Computed values

* lime (calcium oxide): PBE Poisson's ratio (Hill average) 0.211, longitudinal speed of sound in a polycrystal 7.902 km/s, transverse speed of sound in a polycrystal 4.780 km/s, elastic Debye temperature 651.3 K [expt.: Poisson's ratio 0.212 (rock salt, 298 K, Hill average of single-crystal constants, ultrasonic pulse), longitudinal speed of sound 8.211 km/s (rock salt, 298 K, Hill average of single-crystal constants, pulse ultrasonics), transverse speed of sound 4.739 km/s (rock salt, 273 K, Hill average of single-crystal constants, ultrasonic pulse), Debye temperature 671 K (300 K, from elastic constants)]
* rock-salt SrTe [Fm-3m]: PET-OMAD-S (machine-learned potential) Poisson's ratio (Hill average) 0.241, longitudinal speed of sound in a polycrystal 3.469 km/s, transverse speed of sound in a polycrystal 2.028 km/s, elastic Debye temperature 202.6 K
* zinc-blende SiGe, -0.5% biaxial strain in the (001) plane: PBEsol Poisson's ratio (Hill average) 0.219, longitudinal speed of sound in a polycrystal 6.359 km/s, transverse speed of sound in a polycrystal 3.814 km/s, elastic Debye temperature 454.7 K
* B1 lithium bromide, at 5 GPa: PBEsol Poisson's ratio (Hill average) 0.253, longitudinal speed of sound in a polycrystal 4.620 km/s, transverse speed of sound in a polycrystal 2.657 km/s, elastic Debye temperature 339.2 K [expt.: LiBr (Fm-3m) at ambient pressure: Poisson's ratio 0.267 (single crystal, 300 K), longitudinal speed of sound 3.62 km/s (at 298 K); LiBr (NaCl type, Fm-3m) at ambient pressure: Debye temperature 267 K (diffraction, from X-ray Debye-Waller factors); LiBr (rock salt, Fm-3m) at ambient pressure: transverse speed of sound 2.083 km/s (295 K, Hill average of single-crystal elastic constants, ultrasonic pulse)]
* antifluorite sodium oxide: PBEsol Poisson's ratio (Hill average) 0.229, longitudinal speed of sound in a polycrystal 6.123 km/s, transverse speed of sound in a polycrystal 3.629 km/s, elastic Debye temperature 495.5 K
* zinc-blende GaAs [F-43m]: PET-OMAD-S (machine-learned potential) Poisson's ratio (Hill average) 0.254, longitudinal speed of sound in a polycrystal 4.635 km/s, transverse speed of sound in a polycrystal 2.662 km/s, elastic Debye temperature 310.9 K [expt.: Poisson's ratio 0.24, longitudinal speed of sound 5.24 km/s, transverse speed of sound 3.35 km/s (300 K), Debye temperature 344 K (0 K)]
* zinc-blende CdSe [F-43m]: PBEsol Poisson's ratio (Hill average) 0.366, longitudinal speed of sound in a polycrystal 3.591 km/s, transverse speed of sound in a polycrystal 1.652 km/s, elastic Debye temperature 182.0 K [expt.: CdSe (P63mc): Poisson's ratio 0.37, longitudinal speed of sound 3.86 km/s (300 K), transverse speed of sound 1.54 km/s (single crystal, 300 K, piezoelectrically active shear mode), Debye temperature 181.7 K (at 0 K)]
* zinc-blende gallium antimonide [#216], at 2 GPa: PBEsol Poisson's ratio (Hill average) 0.274, longitudinal speed of sound in a polycrystal 4.263 km/s, transverse speed of sound in a polycrystal 2.380 km/s, elastic Debye temperature 261.2 K [expt.: GaSb (F-43m) at ambient pressure: longitudinal speed of sound 4.26 km/s (298 K), transverse speed of sound 2.52 km/s; GaSb (sphalerite, F-43m) at ambient pressure: Poisson's ratio 0.3; GaSb (zincblende, F-43m) at ambient pressure: Debye temperature 269 K (calorimetric, low-temperature limit)]
* AlBN2 [P-4m2], +3% shear strain between [001] and [100]: PBEsol Poisson's ratio (Hill average) 0.224, longitudinal speed of sound in a polycrystal 12.25 km/s, transverse speed of sound in a polycrystal 7.308 km/s, elastic Debye temperature 1203 K
* InAl₃Sb₄ [#215]: PBEsol Poisson's ratio (Hill average) 0.280, Vickers hardness (empirical estimate) 3.969 GPa, longitudinal speed of sound in a polycrystal 4.303 km/s, transverse speed of sound in a polycrystal 2.380 km/s, elastic Debye temperature 252.6 K
* antiperovskite Sc₃InC [#221]: LDA Poisson's ratio (Hill average) 0.180, longitudinal speed of sound in a polycrystal 6.927 km/s, transverse speed of sound in a polycrystal 4.325 km/s, elastic Debye temperature 545.1 K
* Re₃Ga [#223]: PBEsol Poisson's ratio (Hill average) 0.354, longitudinal speed of sound in a polycrystal 4.964 km/s, transverse speed of sound in a polycrystal 2.362 km/s, elastic Debye temperature 324.7 K
* rock-salt MgS [Fm-3m]: PBE Poisson's ratio (Hill average) 0.216, longitudinal speed of sound in a polycrystal 7.402 km/s, transverse speed of sound in a polycrystal 4.455 km/s, elastic Debye temperature 561.2 K
* rock-salt barium selenide: PBEsol Poisson's ratio (Hill average) 0.263, longitudinal speed of sound in a polycrystal 3.731 km/s, transverse speed of sound in a polycrystal 2.117 km/s, elastic Debye temperature 213.7 K
* rock-salt strontium sulfide: PBEsol Poisson's ratio (Hill average) 0.233, longitudinal speed of sound in a polycrystal 5.168 km/s, transverse speed of sound in a polycrystal 3.049 km/s, elastic Debye temperature 336.6 K
* rock-salt NaBr [Fm-3m]: PBEsol Poisson's ratio (Hill average) 0.262, longitudinal speed of sound in a polycrystal 3.392 km/s, transverse speed of sound in a polycrystal 1.926 km/s, elastic Debye temperature 214.8 K [expt.: Poisson's ratio 0.25 (polycrystal, 298 K), longitudinal speed of sound 3.284 km/s (298 K), transverse speed of sound 1.885 km/s (298 K), Debye temperature 224.6 K (from elastic constants, ultrasonic elastic constants at low temperature)]
* B1 hafnium carbide: PBEsol Poisson's ratio (Hill average) 0.200, longitudinal speed of sound in a polycrystal 6.278 km/s, transverse speed of sound in a polycrystal 3.844 km/s, elastic Debye temperature 548.7 K [expt.: Poisson's ratio 0.17 (298 K), Debye temperature 549 K (calorimetric, per gram-atom basis, average or preferred value, low-temperature heat capacity)]
* zinc-blende mercury sulfide: PET-OMAD-S (machine-learned potential) Poisson's ratio (Hill average) 0.388, longitudinal speed of sound in a polycrystal 3.183 km/s, transverse speed of sound in a polycrystal 1.362 km/s, elastic Debye temperature 156.0 K [expt.: HgS (cinnabar, P3121): longitudinal speed of sound 2.4 km/s, transverse speed of sound 1.27 km/s; HgS (phase not stated): Debye temperature 152 K (calorimetric, extrapolated to 0 K)]
* zinc-blende boron phosphide: PBEsol Poisson's ratio (Hill average) 0.134, Vickers hardness (empirical estimate) 24.70 GPa, longitudinal speed of sound in a polycrystal 11.36 km/s, transverse speed of sound in a polycrystal 7.380 km/s, elastic Debye temperature 1066 K [expt.: Poisson's ratio 0.15 (polycrystal, derived from nanoindentation modulus and X-ray bulk modulus), microindentation hardness 37 GPa (sphalerite, low-temperature form), Debye temperature 985 K]
* gold(I) sulfide (Au₂S) [#224]: PBEsol Poisson's ratio (Hill average) 0.480, longitudinal speed of sound in a polycrystal 2.958 km/s, transverse speed of sound in a polycrystal 0.574 km/s, elastic Debye temperature 67.74 K
* TaW₃ [#65]: r2SCAN Poisson's ratio (Hill average) 0.306, longitudinal speed of sound in a polycrystal 4.963 km/s, transverse speed of sound in a polycrystal 2.623 km/s, elastic Debye temperature 344.0 K
* fcc Ir [Fm-3m]: PBEsol Poisson's ratio (Hill average) 0.243, longitudinal speed of sound in a polycrystal 5.618 km/s, transverse speed of sound in a polycrystal 3.275 km/s, elastic Debye temperature 447.9 K [expt.: Poisson's ratio 0.2495 (cubic, 298 K), longitudinal speed of sound 5380 m/s (fcc, 293 K), transverse speed of sound 3.29 km/s (polycrystal), Debye temperature 425 K (fcc, 0 K)]
* perovskite potassium tantalate, at 6 GPa: PBEsol Poisson's ratio (Hill average) 0.252, longitudinal speed of sound in a polycrystal 7.569 km/s, transverse speed of sound in a polycrystal 4.356 km/s, elastic Debye temperature 622.9 K [expt.: KTaO3 (Pm-3m) at ambient pressure: Poisson's ratio 0.27, Debye temperature 311 K (single crystal)]
* zinc-blende aluminum antimonide, at 6 GPa: LDA Poisson's ratio (Hill average) 0.336, longitudinal speed of sound in a polycrystal 5.062 km/s, transverse speed of sound in a polycrystal 2.516 km/s, elastic Debye temperature 283.5 K [expt.: AlSb (F-43m) at ambient pressure: longitudinal speed of sound 4.91 km/s, transverse speed of sound 2.84 km/s, Debye temperature 292 K; AlSb (zincblende, F-43m) at ambient pressure: Poisson's ratio 0.33]